Within r2SCAN, cubic Cu₂ZnO₄ [#227] is found to have a bulk elastic modulus of 185 GPa.

Within r2SCAN+U+rVV10, triclinic NaTl₂₃Cu₇MoBr₄₈ [#2] is found to have a bulk elastic modulus of 27 GPa.

trigonal Rb₂Zr₄O₃N₃ [#156] was studied in r2SCAN, where its bulk elastic modulus equals 140 GPa.

hexagonal K₂Au₃Te₃ [#193] was studied in r2SCAN, where its bulk elastic modulus equals 27 GPa.

tetragonal Co₂Be₃Si [#99] was studied in r2SCAN, where its bulk elastic modulus equals 184 GPa.

CaCuF4 [I4/mcm] was studied in r2SCAN, where its bulk elastic modulus equals 88 GPa.

Within r2SCAN, rhombohedral Y₆Hf₅N₉ [#166] is found to have a bulk elastic modulus of 186 GPa.

rhombohedral Zr₂CN [#166] was studied in PBEsol, where its bulk elastic modulus equals 253 GPa.

Within r2SCAN, trigonal KNb₁₂C₈Se₈ [#164] is found to have a bulk elastic modulus of 60 GPa.

hexagonal SnTa₃S₆ [#193] was studied in r2SCAN, where its bulk elastic modulus equals 70 GPa.

monoclinic Na₂PdPtCuAg [#11] was studied in r2SCAN, where its bulk elastic modulus equals 83 GPa.

orthorhombic La₂Cu₃O₆ [#65] was studied in PBEsol, where its bulk elastic modulus equals 137 GPa.

trigonal RbTh₂Sb₃ [#164] was studied in r2SCAN+rVV10, where its bulk elastic modulus equals 40 GPa.

Within r2SCAN, wurtzite-derived zinc antimony nitride [#36] is found to have a bulk elastic modulus of 148 GPa.

rhombohedral CuSc₂AsS₂ [#160] was studied in r2SCAN+rVV10, where its bulk elastic modulus equals 93 GPa.

Within r2SCAN+rVV10, Na3AlTe3 [P21/c] is found to have a bulk elastic modulus of 19 GPa.

Within r2SCAN+rVV10, tetragonal KAl₃As₂S₂ [#119] is found to have a bulk elastic modulus of 53 GPa.

SnTe [I4/m] was studied in r2SCAN+rVV10, where its bulk elastic modulus equals 23 GPa. In experiments on SnTe (Fm-3m), the bulk modulus is 37.8 GPa (isotropic average of measured elastic constants).

tetragonal TaGeAs [#129] was studied in r2SCAN, where its bulk elastic modulus equals 158 GPa.

TlSrHfSbO6 [F-43m] was studied in r2SCAN, where its bulk elastic modulus equals 177 GPa.

tetragonal Cu₃GaS₄ [#121] was studied in r2SCAN, where its bulk elastic modulus equals 88 GPa.

CaTh4(AsO4)6 [I-4m2] was studied in r2SCAN, where its bulk elastic modulus equals 123 GPa.

tetragonal Zn₂BeWN₄ [#82] was studied in r2SCAN, where its bulk elastic modulus equals 174 GPa.

MnFe3SiSe2Cl2 [P3m1] was studied in r2SCAN, where its bulk elastic modulus equals 31 GPa.

Within r2SCAN, In2Ge2O7 [Fd-3m] is found to have a bulk elastic modulus of 229 GPa.

Within r2SCAN, TlDy15O23(O2) [P1] is found to have a bulk elastic modulus of 148 GPa.

Within r2SCAN, cubic LiZr₃Zn₂N [#227] is found to have a bulk elastic modulus of 114 GPa.

rhombohedral Mg₇Sn₈GeF₄₈ [#148] was studied in r2SCAN, where its bulk elastic modulus equals 21 GPa.

hexagonal Ga₂Mo₆N₉ [#189] was studied in r2SCAN, where its bulk elastic modulus equals 165 GPa.

orthorhombic CsKPd [#62] was studied in r2SCAN, where its bulk elastic modulus equals 11 GPa.

GeSb2O6 [P312] was studied in r2SCAN+D4, where its bulk elastic modulus equals 134 GPa.

Within r2SCAN, tetragonal RbBaTaNb₄O₉ [#99] is found to have a bulk elastic modulus of 198 GPa.